Calculated properties

formula & space group & system & method & remark & result & measured \\
\hline
WCrB & Pnma, #62 & neutral Cr$_\text{W}$ defect, pure-element reservoirs, 24-atom supercell & r2SCAN+rVV10 & - & ΔE$_f$ 0.65 eV & - \\
alpha-CaF$_2$ (311) & - & 6.5 Å thick & LDA & - & theoretical minimum direct energy gap 6.099 eV & bulk CaF2 (Fm-3m): smallest direct gap = 12.1 eV (far-UV reflectance) \\
Pd$_3$Sb$_2$S$_2$ & I2$_1$3, #199 & neutral v$_\text{Sb}$ defect, pure-element reservoirs, 28-atom supercell & rSCAN & doubtful: it includes the strain energy of another functional's geometry & ΔE$_f$ 0.51 eV & - \\
SnGe$_2$C & P$\bar{6}$m2, #187 & neutral v$_\text{C}$ defect, supercell size: 32 atoms & r2SCAN & - & largest atomic shift in the host crystal 0.858 Å & - \\
MoSiGe & Cmmm, #65 & - & LAK & - & N(E) within ~0.4 eV of E$_F$ 0.113 states/eV per atom & - \\
BaI2 & P31m & Se substituting for I (4-fold site), 1 in 18 & optB88-vdW & - & M$_{tot}$ per cell 0.999 Bohr magnetons; largest atomic spin magnetic moment 0.385 Bohr magnetons & - \\
WMo$_2$Co$_2$ (110) & I4mm, #107 & 10.9 Å thick & r2SCAN & - & specific surface energy 2.88 J/m² & - \\
Pt$_2$AgB (110) & P2$_1$/m, #11 & 12.5 Å thick & r2SCAN+SOC & doubtful: it includes the strain energy of another functional's geometry & specific surface energy 1.45 J/m² & - \\
LiBC & #194 & Zn-for-B substitution, 1 in every 18 substituted & PBEsol & - & substitution energy 4.93 eV & - \\
Ba3SrCu2As2O2 & Pm & - & HSE06 & - & isotropic shear modulus μ (Hill approximation) 30.19 GPa; aggregate Young's modulus Y (VRH) 75.90 GPa; energy of mixing ΔE$_{mix}$ (reference states: Ba$_2$CuAsO and Sr$_2$CuAsO, both in space group P21/m) 15.26 meV per atom; Voigt-Reuss-Hill Poisson ratio ν$_{VRH}$ 0.257; longitudinal wave speed c$_L$ in a polycrystal 4.051 km s⁻¹; transverse wave speed c$_T$ in a polycrystalline solid 2.316 km s⁻¹ & - \\
LaPd$_4$Ga & Cmmm, #65 & Pb$_\text{Ga}$ defect, substituted fraction x = 1/6 & r2SCAN+SOC & - & N(E) within ~0.4 eV of E$_F$ 0.357 states/eV per atom & - \\
LaAsP (001) & P2$_1$/c, #14 & 10.1 Å thick & PBEsol & doubtful: the gap is so narrow that the bands may be crossed or inverted & theoretical minimum direct energy gap 0.436 eV & - \\